{"formula": "K2VSbO6", "sg": "Fm-3m, cubic", "case": "9 GPa", "xc": "HSE06", "calculated band gap [eV]": 2.48}
{"formula": "K3Cu3As2", "sg": "R-3m, rhombohedral", "case": "(0001) biaxial strain, ε = +3%", "xc": "LDA", "volume [Å³ per atom]": 23.3}
{"formula": "Mn3Ni6InGa2", "sg": "P-3m1, trigonal", "xc": "PBEsol", "magnetic moment [μB per atom]": 1.01}
{"formula": "Tl4AgInH8", "sg": "Cmmm, orthorhombic", "xc": "RPBE", "density of states within about 0.4 eV of the Fermi level [states/eV per atom]": 0.209}
{"formula": "beta′-AgMg", "xc": "EAM (force field)", "remark": "without LO-TO splitting", "highest zone-center phonon [cm⁻¹]": 236}
{"formula": "Sr2ScSbO6", "sg": "I4/m, tetragonal", "xc": "PBE", "remark": "doubtful", "hole mass (harmonic mean over directions) [m_e]": 1.984}
{"formula": "Ca2GaGe", "sg": "Amm2, orthorhombic", "xc": "PET-OMAD-S (machine-learned potential)", "bulk modulus [GPa]": 44}
{"formula": "NiCuAl2", "sg": "P4/mmm, tetragonal", "case": "(100) biaxial strain, ε = -0.5%", "xc": "revPBE", "density of states within about 0.2 eV of the Fermi level [states/eV per atom]": 0.224, "mean Fermi velocity [10⁵ m/s]": 9.261}
{"formula": "SrLiSn", "sg": "P6_3/mmc, hexagonal", "xc": "PBEsol", "density of states within about 0.4 eV of the Fermi level [states/eV per atom]": 0.227}
{"formula": "CuPt-ordered InGaAs2", "sg": "R3m", "case": "+0.5% uniaxial strain along [0001]", "xc": "PBEsol", "volume [Å³ per atom]": 25.6}
{"formula": "Zr4CdGeC2", "sg": "P-6m2", "xc": "PW91", "calculated band gap [eV]": 0.00}
{"formula": "Ni3Ag2CuSn2", "sg": "Pmm2", "case": "+1% biaxial strain in the (001) plane", "xc": "MACE-MPA-0 (machine-learned potential)", "remark": "doubtful: it relaxed to a cell whose proportions differ from the given one's by over 8%", "volume [Å³ per atom]": 15.2}
{"formula": "Ta3W3C5", "sg": "Cm", "xc": "MACE-MPA-0 (machine-learned potential)", "lowest optical phonon at the zone centre (negative if imaginary) [cm⁻¹]": 73.43}
{"formula": "ordered Si0.5Ge0.5", "sg": "P-6m2, hexagonal", "case": "-2% uniaxial strain parallel to [11-20]", "xc": "PET-OMat-S (machine-learned potential)", "energy relative to the unstrained cell [meV/atom]": 3.932, "uniaxial stress, positive in tension [GPa]": -2.848}
{"formula": "NbWSe4", "sg": "P-6m2, hexagonal", "xc": "LDA", "density of states within about 0.2 eV of the Fermi level [states/eV per atom]": 0.485}
{"formula": "ordered Sn0.25Ge0.75", "sg": "R3m, rhombohedral", "case": "-1.5% uniaxial strain parallel to [11-20]", "xc": "PBEsol", "volume [Å³ per atom]": 25.6}
{"formula": "TiO2 (anatase)", "case": "-2.25% strain along the [001] axis, no transverse cell relaxation", "xc": "rev-vdW-DF2", "energy relative to the unstrained cell [meV/atom]": 3.687, "uniaxial stress, positive in tension [GPa]": -4.545}
{"formula": "L12 Fe3Pt", "sg": "Pm-3m, cubic", "measured": "volume = 14.49 Å³/atom (diffraction)", "xc": "PBEsol", "volume [Å³ per atom]": 12.5}
{"formula": "TaV4CN4", "sg": "P3m1, trigonal", "xc": "MACE-MPA-0 (machine-learned potential)", "remark": "without LO-TO splitting", "highest zone-center phonon [cm⁻¹]": 484}
{"formula": "ordered ScIn0.5Ga0.5Se3", "sg": "P-3m1, trigonal", "xc": "PBE", "remark": "without LO-TO splitting", "highest zone-center phonon [cm⁻¹]": 307}
{"formula": "ruthenarsenite (RuAs)", "xc": "r2SCAN", "volume [Å³ per atom]": 15.2}
{"formula": "VWN2", "sg": "P3m1", "xc": "PBE", "density of states within about 0.2 eV of the Fermi level [states/eV per atom]": 0.626, "mean Fermi velocity [10⁵ m/s]": 2.410, "spin polarisation near the Fermi level [%]": 49.20, "largest spin moment on one atom [μB]": 0.607}
{"formula": "NaLuSe2", "sg": "R-3m", "xc": "PBE", "remark": "without LO-TO splitting", "highest zone-center phonon [cm⁻¹]": 181}
{"formula": "ordered Ga0.4Al0.6As", "sg": "I-4m2, tetragonal", "case": "(001) biaxial strain, ε = -0.8%", "xc": "PBE", "volume [Å³ per atom]": 23.4}
{"formula": "HgS", "sg": "P6_3mc, hexagonal", "measured": "HgS (phase not stated): band gap = 2.0 eV (pigment vermilion)", "xc": "vdW-DF-C09", "calculated band gap [eV]": 0.00}
{"formula": "Mg3Zn2CdO6", "sg": "P31m", "xc": "PBEsol+U", "remark": "doubtful", "hole mass (harmonic mean over directions) [m_e]": 0.716}
{"formula": "Na2Mg2CS", "sg": "P4mm, tetragonal", "xc": "WC", "formation energy [eV per atom]": -0.26}
{"formula": "VSnS4", "sg": "P-3m1", "xc": "vdW-DF", "bulk modulus [GPa]": 27}
{"formula": "alpha-CsCl", "case": "(001) biaxial strain, ε = +1%", "measured": "unstrained CsCl (CsCl type, Pm-3m): band gap = 8.3 eV (mostly low-temperature values)", "xc": "PBEsol+SOC", "calculated smallest direct gap [eV]": 4.666}
{"formula": "Mo3Ti4N7", "sg": "C2/m", "xc": "r2SCAN", "volume [Å³ per atom]": 9.8}
{"formula": "TaW", "sg": "Cmmm", "case": "-4.5% uniaxial strain along [010]", "xc": "EAM (force field)", "volume [Å³ per atom]": 16.5}
{"formula": "In3P2As", "sg": "I-4m2", "xc": "GW (G₀W₀@PBE)", "calculated smallest direct gap [eV]": 0.950}